Calculated properties

At the PBEsol level, Al$_{2}$AsSb [R3m] (+0.5% uniaxial strain along [11-20]) (remark: without LO-TO splitting) shows a top zone-centre optical mode of 355 1/cm.
According to PBEsol, In2AlP2As [P3m1] (-1.5% biaxial strain in the (0001) plane) (remark: without LO-TO splitting) has a top zone-centre optical mode of 426 1/cm.
According to HSE06, Ga$_{4}$LaPt$_{3}$ [P4/mmm] (remark: without LO-TO splitting) has a top zone-centre optical mode of 202 1/cm.
At the PBEsol level, BaMgAu [P4/nmm] (remark: without LO-TO splitting) shows a top zone-centre optical mode of 248 1/cm.
At the HSE06 level, Br$_{6}$CaRbSb [P312] (remark: without LO-TO splitting) shows a top zone-centre optical mode of 209 1/cm.
At the PET-OMat-S (machine-learned potential) level, HgMn$_{3}$SeTe$_{3}$ [P3m1] (on the lattice of HgZn3SeTe3) (remark: without LO-TO splitting) shows a top zone-centre optical mode of 227 1/cm.
According to PBEsol, In2PdNi [P4/mmm] (on the lattice of Mg2PdNi) (remark: without LO-TO splitting) has a top zone-centre optical mode of 241 1/cm.
At the PBEsol level, CaBi2TiO6 [R3] (at 6 GPa) (remark: without LO-TO splitting) shows a top zone-centre optical mode of 680 1/cm.
According to MACE-MPA-0+D3(BJ) (machine-learned potential), Ba$_{2}$O$_{3}$Sr [Immm] (remark: without LO-TO splitting) has a top zone-centre optical mode of 314 1/cm.
Experimentally, GdAsO4 (I41/amd) has a highest zone-centre phonon of 887 cm⁻¹ (polarised Raman). At the PBEsol level, GdAsO4 [I41/amd] (remark: without LO-TO splitting) shows a top zone-centre optical mode of 847 1/cm.
At the r2SCAN level, Hf$_{3}$MoSi$_{2}$ [Cmmm] (remark: without LO-TO splitting) shows a top zone-centre optical mode of 335 1/cm.
At the PBEsol level, Os$_{3}$V$_{2}$ [I4/mmm] (remark: without LO-TO splitting) shows a top zone-centre optical mode of 250 1/cm.
In experiments on HfO2 (P21/c), the highest zone-centre phonon is 773 cm⁻¹ (Raman scattering). At the PBEsol level, t-HfO$_{2}$ (remark: without LO-TO splitting) shows a top zone-centre optical mode of 663 1/cm.
According to SevenNet-l3i5 (machine-learned potential), Sn3CSi [R3m] (remark: without LO-TO splitting) has a top zone-centre optical mode of 824 1/cm.
At the HSE06 level, InAl5P6 [R3] (remark: without LO-TO splitting) shows a top zone-centre optical mode of 448 1/cm.
According to r2SCAN, AuPd$_{4}$Sn [C2/m] (-1.5% uniaxial strain along [001]) (remark: without LO-TO splitting) has a top zone-centre optical mode of 196 1/cm.
According to HSE06, Al$_{2}$BOs$_{2}$Y [P4/mmm] (remark: without LO-TO splitting) has a top zone-centre optical mode of 643 1/cm.
According to HISS, WNi2 [Cmcm] (remark: without LO-TO splitting) has a top zone-centre optical mode of 283 1/cm.
At the MACE-MPA-0 (machine-learned potential) level, Au$_{4}$Ti [I4/m] (+1.5% uniaxial strain along [100], other dimensions held) (remark: without LO-TO splitting) shows a top zone-centre optical mode of 172 1/cm.
According to PBEsol, Ca4SeTe3 [Cmmm] (remark: without LO-TO splitting) has a top zone-centre optical mode of 240 1/cm.
At the r2SCAN level, V4Mo [R-3m] (at 8 GPa) (remark: without LO-TO splitting) shows a top zone-centre optical mode of 282 1/cm.
At the PBEsol level, AlCu$_{2}$Mo [P6$_{3}$/mmc] (remark: without LO-TO splitting) shows a top zone-centre optical mode of 357 1/cm.
According to PBEsol, Al$_{3}$RhSn$_{2}$Y$_{3}$ [P$\bar{6}$2m] (remark: without LO-TO splitting) has a top zone-centre optical mode of 336 1/cm.
At the PBEsol level, Al$_{3}$Fe$_{4}$ [I4/mmm] (remark: without LO-TO splitting) shows a top zone-centre optical mode of 378 1/cm.